Compound  Space group  System  Functional  Remark  Result  experimental value
VLiKF<sub>6</sub>  F-43m, no. 216  -  PBE+U  -  density of states within about 0.2 eV of the Fermi energy 0.792 states/eV per atom; spin polarization near the Fermi level 100 %; largest local magnetic moment (spin contribution) 1.128 Bohr magnetons  -
Cl$_{6}$Cs$_{2}$LiSc  Fm$\bar{3}$m, no. 225  at a pressure of 4 GPa  DFT-PBEsol  -  computed lowest direct bandgap 3.781 eV  -
FePtNi2  C2/m  -  MACE-MPA-0 (machine-learned potential)  without LO-TO splitting  top zone-centre optical mode 230 cm^-1  -
IrPS  Pmn2<sub>1</sub>, no. 31  -  DFT (LDA)  -  mean atomic volume 15 Å³ per atom  -
Be<sub>3</sub>BaO<sub>4</sub>  P-62c, no. 190  -  DFT-PBE  -  computed band gap 4.3 eV  -
β-AlGaO<sub>3</sub>  C2/m, no. 12  ε = +3% along [010], all other strain components zero  DFT-PBE  -  CBM effective mass 0.30 mₑ  -
ordered W<sub>0.25</sub>Mo<sub>0.75</sub>N  P-3m1, no. 164  -  DFT-PBE  -  mean atomic volume 10 Å³ per atom  -
wurtzite InN  P6<sub>3</sub>mc, no. 186  -  GFN1-xTB (tight binding)  -  elastic constant C<sub>44</sub> 22.84 GPa; Poisson's ratio ν<sub>H</sub> in the Hill approximation 0.335; Vickers hardness (empirical model) 4.310 GPa; v<sub>L</sub> (polycrystal) 4.326 km/s; v<sub>t</sub> (polycrystal) 2.156 km/s; elastic-constant Debye temperature T<sub>D</sub> 277.8 K  Vickers hardness 11.2 GPa, Debye temperature 660 K (calorimetric, fit over narrow temperature range, heat capacity Debye fit); InN (P63mc): C44 55 GPa (film, grazing-incidence inelastic x-ray scattering)
CoMnP  P-62m, no. 189  -  MACE-MPA-0 (machine-learned potential)  -  G<sub>VRH</sub> 99.25 GPa; modulus of elasticity (Hill average) 243.0 GPa; elastic constant C<sub>11</sub> 270.9 GPa; elastic constant C<sub>12</sub> 60.43 GPa; elastic constant C<sub>13</sub> 103.5 GPa; elastic constant C<sub>33</sub> 246.5 GPa  -
ordered Si<sub>0.5</sub>Sn<sub>0.5</sub>  P3m1, no. 156  -  DFT-PBEsol  -  density of states within about 0.2 eV of the Fermi energy 0.147 states/eV per atom  -
NbTaO<sub>5</sub>  I4mm, no. 107  pressure: 2 GPa  WC  -  CBM effective mass 0.37 mₑ  -
BiSbO<sub>4</sub>  I4<sub>1</sub>/a, no. 88  -  WC  doubtful: it includes the strain energy of another functional's geometry  formation energy per atom -1.2 eV/atom  -
ordered Sn<sub>0.25</sub>Si<sub>0.75</sub>O<sub>2</sub>  C2, no. 5  -  SevenNet-0 (machine-learned potential)  -  G<sub>VRH</sub> 24.60 GPa; modulus of elasticity (Hill average) 43.61 GPa  -
NbTiSr<sub>2</sub>O<sub>6</sub>  P4/mmm, no. 123  -  LDA+U  -  density of states within about 0.2 eV of the Fermi energy 0.195 states/eV per atom  -
thortveitite-type Mg<sub>2</sub>As<sub>2</sub>O<sub>7</sub>  -  -  DFT-r2SCAN  -  mean atomic volume 12 Å³ per atom  volume 11.77 Å³/atom (diffraction)
MgSnO3  R3c  -  DFT-PBEsol  -  mean atomic volume 11 Å³ per atom  -
Ga4Se3S  -  sheet  DFT-r2SCAN  -  mean nearest-neighbor separation 2.413 Å; distance between the outermost atomic planes 4.797 Å; a-axis length 3.722 Å; unit cell dimension b 6.446 Å; mean bond length between the Ga site and its 4 nearest neighbours 2.433 Å  -
WMoS<sub>2</sub>Se<sub>2</sub>  P-6m2, no. 187  biaxially strained by +1.5% in the (0001) plane  PBE0@PBE  -  computed band gap 1.7 eV  WMoS2Se2 (alloy, P63/mmc): optical gap 1.74 eV (nanostructure, UV-Vis absorbance)
TaNb2N3  P21/m  +2% uniaxial strain along [001], other dimensions held  DFT-PBEsol  -  density of states within about 0.4 eV of the Fermi energy 0.416 states/eV per atom; strain energy per atom 5.565 meV atom⁻¹; uniaxial stress (tension positive) 8.624 GPa  -
VAlTe<sub>4</sub>  -  ultrathin sheet  DFT-PBEsol  -  a-axis length 3.312 Å; unit cell dimension b 6.966 Å; mean nearest-neighbor separation 2.712 Å; distance between the outermost atomic planes 3.511 Å  -
Sn<sub>4</sub>C<sub>9</sub>Si<sub>3</sub>  P3m1, no. 156  -  MS2  -  density of states within about 0.4 eV of the Fermi energy 0.164 states/eV per atom  -
PdTe2  P-3m1  on the lattice of NiTe2  rev-vdW-DF2  -  computed band gap 0.0 eV  unstrained PdTe2 (P-3m1): band gap 0 eV (a metal, no gap)
Rh<sub>3</sub>Ge  Pm-3m, no. 221  -  DFT-PBE  -  formation energy per atom -0.2 eV/atom  -
NbP  I4<sub>1</sub>md, no. 109  pressure: 7.5 GPa  DFT-PBEsol  without LO-TO splitting  top zone-centre optical mode 407 cm^-1  NbP (I41md) at ambient pressure: highest zone-centre phonon 391 cm⁻¹ (single crystal, Raman at room temperature)